DFT results

Crystal  Space group  Method  Remark  Highest-frequency Γ mode without LO–TO splitting [cm⁻¹]  measured
layered monoclinic GeSe₂  -  r2SCAN+rVV10  without LO-TO splitting  334  -
Nb₅Si₃  I4/mcm, No. 140  DFT-r2SCAN  without LO-TO splitting  475  -
tetradymite-type Bi₂Te₂Se  R3̄m, No. 166  r2SCAN+rVV10  without LO-TO splitting  155  highest zone-centre phonon = 154.6 cm⁻¹ (ordered tetradymite, quintuple layers Te-Bi-Se-Bi-Te, single crystal, 10 K, Raman scattering)
RbAgSe₄  P2₁2₁2₁, No. 19  r2SCAN+rVV10  without LO-TO splitting  249  -
LaErO3  Pnma  DFT-r2SCAN  without LO-TO splitting  629  -
ScTi₂N₂  Immm, No. 71  DFT-r2SCAN  without LO-TO splitting  565  -
Ca₂LaInTe₄  P2/m, No. 10  r2SCAN+rVV10  without LO-TO splitting  192  -
Y₄Te₃Se₂S₂  C2/m, No. 12  r2SCAN+rVV10  has imaginary modes; without LO-TO splitting  310  -